{"formula": "α-quartz silica", "xc": "GGA-PBEsol", "volume [Å³/atom]": 13, "experiment": "volume 12.58 Å³/atom (diffraction)"}
{"formula": "Cd₅ZnO₆", "sg": "P3̄m1, trigonal", "xc": "GGA-PBEsol", "volume [Å³/atom]": 12}
{"formula": "HfC", "sg": "P63/mmc", "xc": "PET-OMat-S (machine-learned potential)", "volume [Å³/atom]": 15}
{"formula": "KScPb2O6", "sg": "Amm2", "case": "at 12 GPa", "xc": "PW91", "volume [Å³/atom]": 14}
{"formula": "Pb₂BiTaO₆", "sg": "Amm2, orthorhombic", "case": "under biaxial strain of -2.25% in the (001) plane", "xc": "GGA-PBEsol", "volume [Å³/atom]": 17}
{"formula": "CdI2-type magnesium chloride", "xc": "PBE+rVV10L", "volume [Å³/atom]": 23, "experiment": "volume 22.68 Å³/atom (diffraction)"}
{"formula": "ZrTiN₂", "sg": "P6̄m2, hexagonal", "case": "under biaxial strain of -1.5% in the (0001) plane", "xc": "PET-MAD-S 1.6 (machine-learned potential)", "volume [Å³/atom]": 11}
{"formula": "LiMgSb", "sg": "P4/nmm, tetragonal", "xc": "r²SCAN", "volume [Å³/atom]": 22}
{"formula": "TiSiO₄ (titanium orthosilicate)", "sg": "C2, monoclinic", "case": "under biaxial strain of +1.5% in the (001) plane", "xc": "WC", "volume [Å³/atom]": 21}
{"formula": "Zn₈S₅Se₃", "sg": "P3m1, trigonal", "case": "under biaxial strain of +2% in the (0001) plane", "xc": "Stillinger-Weber (force field)", "volume [Å³/atom]": 21}
{"formula": "AlInGa₂As₄", "sg": "P4̄m2, tetragonal", "case": "-0.75% strain applied along the [110] axis", "xc": "GGA-PBEsol", "volume [Å³/atom]": 24}
{"formula": "CdZn3Te4", "sg": "P3m1", "case": "+0.5% uniaxial strain along [0001]", "xc": "Stillinger-Weber (force field)", "volume [Å³/atom]": 30}
{"formula": "rock-salt InN", "sg": "Fm-3m", "xc": "PBEsol+D3(BJ)", "volume [Å³/atom]": 12, "experiment": "InN (P63mc): volume 15.39 Å³/atom (diffraction)"}
{"formula": "Sc₂O₃ (scandium oxide)", "sg": "R3̄, rhombohedral", "case": "at 4 gigapascals", "xc": "PET-MAD-S 1.6 (machine-learned potential)", "volume [Å³/atom]": 12, "experiment": "Sc2O3 (Ia-3) at ambient pressure: volume 11.92 Å³/atom (diffraction)"}
{"formula": "Ir2NiAgAl4", "sg": "Cmmm", "xc": "SevenNet-0 (machine-learned potential)", "volume [Å³/atom]": 14}
{"formula": "LaPt₃B", "sg": "P6/mmm, hexagonal", "case": "under biaxial strain of +0.8% in the (0001) plane", "xc": "GGA-PBEsol", "volume [Å³/atom]": 16}